At the PBE level, Ba2FeNbO6 (P4/mmm) (NSP calculation) shows an average volume per atom of 13 Å3/atom.

According to PBE, Al2GeSiO7 (Cm) has an average volume per atom of 11 Å3/atom.

According to PBEsol, Sc3InN4 (R-3m) has a formation enthalpy of -1.5 eV per atom.

At the PBEsol level, rutile CoF2 ((001)-plane biaxial strain: +0.8%) shows a magnetic moment per atom of 1.0 μB per atom.

At the r2SCAN level, CoCuSn2 (P-3m1) shows a calculated E_gap of 0.0 eV.

At the LAK level, W2MoTiSi5 (Cm) shows an average volume per atom of 14 Å3/atom.

At the PBEsol level, Sc3FeC4 (Immm) (remark: doubtful: it includes the strain energy of another functional's geometry) shows a formation enthalpy of -0.5 eV per atom.

At the LDA level, BaCaSn2O6 (P4/mmm) shows a single-crystal elastic constant C33 of 329.4 GPa, a single-crystal elastic constant C44 of 73.40 GPa, a polycrystalline Poisson's ratio ν (Hill average) of 0.272, a polycrystalline longitudinal sound velocity of 6.734 km s⁻¹, a transverse elastic wave velocity in the polycrystal of 3.768 km s⁻¹ and a Debye temperature Θ_D from the average sound velocity of 528.8 K.

At the PBE level, InAlGe (P63/mmc) (remark: doubtful: it relaxed to a cell whose proportions differ from the given one's by over 8%) shows an average volume per atom of 24 Å3/atom.

At the PBE level, Sc3GaC (Pm-3m) shows a formation enthalpy of -0.7 eV per atom.

At the PBE+D3(BJ) level, CuO2 (Cmcm) (at 20 GPa) shows a calculated E_gap of 0.0 eV.

At the PBEsol level, Mn2OS (P21/m) (-2.4% biaxial (100) strain at constant perpendicular cell length) shows an average nearest-neighbor distance of 2.137 Å, a distance from oxygen to the closest atom in its first coordination shell of 2.027 Å and a longest O bond length in the first coordination shell of 2.143 Å.

At the SevenNet-l3i5+D3(BJ) (machine-learned potential) level, Zn7S5Se2 (I-4m2) shows a formation enthalpy of -0.8 eV per atom.

At the PBE level, Pt3NiSi4 (Pmc21) shows an average volume per atom of 15 Å3/atom.

At the revTPSS level, LuLaRu6Si4 (P6/mmm) shows a calculated E_gap of 0.0 eV.

According to HSE06+D3(BJ), K2CuLaCl6 (Fm-3m) (at 8 GPa) has a calculated direct gap E_g,dir of 4.188 eV.

At the PBE level, L10 NiFe shows a formation enthalpy of -0.1 eV per atom.

According to PET-MAD-S 1.6 (machine-learned potential), cubic vacancy-ordered double perovskite Rb2SnI6 ((001)-plane biaxial strain: -2.4%) has an average volume per atom of 42 Å3/atom. As measured, unstrained Rb2SnI6 (Fm-3m) has a volume of 43.36 Å³/atom (diffraction).

According to PBEsol, Pb3C2Ge (P3m1) has an electronic density of states near the Fermi level (within about 0.4 eV) of 0.353 states/eV per atom.

At the r2SCAN level, PtAl4 (C2/m) (pressure: 10 GPa) shows an electronic density of states near the Fermi level (within about 0.2 eV) of 0.278 states/eV per atom.

According to PBEsol, In5PAs2Sb2 (R3m) (remark: doubtful) has an electronic density of states near the Fermi level (within about 0.2 eV) of 0.039 states/eV per atom.

According to PBE, AgBr (Fm-3m) (fixed AgCl cell) has an average nearest-neighbor distance of 2.803 Å and a mean Br-site bond distance (CN = 6) of 2.803 Å.

According to r2SCAN, SrAl2SnO6 (R32) has a unit-cell edge length a of 5.259 Å, a c-axis length of 13.03 Å, a crystal density of 5.686 g/cm³ and an average nearest-neighbor distance of 1.961 Å.

At the MS2 level, Hf3V2N5 (R-3m) ((0001)-plane biaxial strain: +3%) shows an electronic density of states near the Fermi level (within about 0.2 eV) of 0.538 states/eV per atom.